Simulation summary

Formula & Space group & System & Theory & Result & observed \\
\hline
SrNiOS & P4/nmm & absolute temperature 300 K & r²SCAN & intragrain lattice thermal conductivity along a for a grain size of 100 nm 5.9 W/m-K; single-grain lattice thermal conductivity κl (b axis, 100 nm grain) 5.9 W/m-K; c-axis lattice thermal conductivity of a single 100 nm grain 2.0 W/m-K & - \\
T2-phase Ta5GeB2 & - & - & r²SCAN & highest phonon frequency ω_max 595 cm-1; arithmetic mean of the phonon frequencies 258 cm-1; Debye temp. (from avg. phonon frequency) 495 K; maximum phonon gap 148 cm-1; zero-point energy correction 48.0 meV/atom; specific heat cv at 298 K 0.171 kJ/(kg K) & Debye temperature = 348 K (calorimetric, low-temperature heat capacity) \\